RbLiMgSe2 (I-4m2, No. 119) / TM / cell volume per atom 25.3 Å3/atom
K2ZrCl2I4 (C2/m, No. 12) / r²SCAN+D3(BJ)-ATM / cell volume per atom 36.6 Å3/atom
L12 Fe3Ga (Pm-3m), +1% biaxial strain in the (001) plane / HSE03 / cell volume per atom 12.7 Å3/atom; vs experimental value: unstrained Fe3Ga (Pm-3m): volume = 12.67 Å³/atom (diffraction)
CaCd2ZnSe4 (R3m, No. 160) / WC / cell volume per atom 28.4 Å3/atom
Hf3Sc3Ru4Ga2 (I4/mmm, No. 139) / PET-OMat-S (machine-learned potential) / cell volume per atom 17.5 Å3/atom
La3Au3SbP2H3 (R3, No. 146) / r²SCAN+D3(BJ)-ATM+SOC / cell volume per atom 18.6 Å3/atom
HfPd3Zn2 (P4/mmm, No. 123) / r2SCAN / cell volume per atom 15.5 Å3/atom
WTe2 (R3m, No. 160) / r²SCAN+rVV10 / cell volume per atom 26.0 Å3/atom
LaFe2C2 (I4/mmm, No. 139), +3% biaxial strain in the (001) plane / r2SCAN / cell volume per atom 12.7 Å3/atom
wurtzite BeSe, +3% biaxial strain in the (11-20) plane / r2SCAN / cell volume per atom 18.1 Å3/atom
Ti3Cu4Ga2 (P-62m, No. 189) / optB88-vdW / cell volume per atom 14.4 Å3/atom
Ga3InNAs3 (Amm2, No. 38) / HSE06 / cell volume per atom 21.0 Å3/atom
MoNi6Al (P4/mmm) / HSE06 / cell volume per atom 11.2 Å3/atom
InGa3Se4Te2 (Cm, No. 8) / PET-MAD-S 1.6+D3(BJ) (machine-learned potential) / cell volume per atom 28.0 Å3/atom
ZrAu2Ga (Fm-3m, No. 225) / MS-PBEl / cell volume per atom 18.0 Å3/atom
LaYV2O8 (I-4, No. 82) / HSE06 / cell volume per atom 12.6 Å3/atom
Ti2InC MAX phase, -2.25% uniaxial strain along [0001] / PET-OMat-S (machine-learned potential) / cell volume per atom 15.0 Å3/atom
CdGa2O4 (P-42m, No. 111), +2.4% biaxial strain in the (001) plane / r²SCAN+D4 / cell volume per atom 14.2 Å3/atom
BaPd (R-3m) / r2SCAN / cell volume per atom 38.7 Å3/atom
LaHfNbO6 (P-31c, No. 163) / SevenNet-0 (machine-learned potential) / cell volume per atom 14.6 Å3/atom
wurtzite BP (P63mc), -1.6% uniaxial strain along [11-20] / PBEsol / cell volume per atom 11.4 Å3/atom; vs experimental value: unstrained BP (F-43m): volume = 11.77 Å³/atom (diffraction)
Zn2Si (R-3m) / PBEsol / cell volume per atom 15.8 Å3/atom
RhPt (R-3m, No. 166) / LDA / cell volume per atom 14.0 Å3/atom
Cu2ZnSnSe4 (I-42m, No. 121) / PBEsol / cell volume per atom 22.7 Å3/atom; vs experimental value: volume = 22.93 Å³/atom (diffraction)
AcSCl (F-43m, No. 216), +1% biaxial strain in the (111) plane / BLYP+SOC / cell volume per atom 31.2 Å3/atom
SrMgPCl (P3m1, No. 156) / LDA / cell volume per atom 25.3 Å3/atom
CdSnSSe (P-6m2) / mBEEF / cell volume per atom 24.3 Å3/atom
Al2TeSe4 (I4/m, No. 87), -1% uniaxial strain along [110] / PBEsol / cell volume per atom 24.9 Å3/atom
Rb2KZrOF5 (I4mm, No. 107) / optPBE-vdW / cell volume per atom 19.7 Å3/atom
CdGa4Sb4Te (R3m, No. 160) / r2SCAN / cell volume per atom 30.0 Å3/atom
Ir2InAl (P4/mmm, No. 123) / r2SCAN / cell volume per atom 15.1 Å3/atom
Cd3S2Te (R3m) / PET-OMAD-S (machine-learned potential) / cell volume per atom 27.7 Å3/atom